Computed values

Crystal, Space group, Case, Theory, Remark, Result, experimental value
zinc-blende copper(I) bromide, -, +1% biaxial strain parallel to (001), GFN1-xTB (tight binding), without LO-TO splitting, highest zone-center phonon frequency 168 cm-1, "unstrained CuBr (F-43m): highest zone-centre phonon = 135 cm⁻¹ (77 K, inelastic neutron scattering)"
lithium iron(III) oxide, "R-3m, No. 166", -, DFT (PBEsol), -, density of states within about 0.2 eV of the Fermi level 0.771 states/eV per atom; mean Fermi velocity 0.518 10⁵ m/s; spin polarisation near the Fermi level -100 %; largest spin moment on one atom 0.871 μB, "LiFeO2 (tetragonal, I41/amd): ordered moment = 4.5 μB (for Fe, 77 K)"
titanium dioxide-B, -, -, DFT (LDA), -, volume 11.5 Å³/atom, TiO2 (P42/mnm): volume = 10.39 Å³/atom (diffraction)
Mn6SnGe, P4/mmm, +1% uniaxial strain along [100], DFT (PBE), not the ground state, net magnetic moment 1.61 μB/atom, -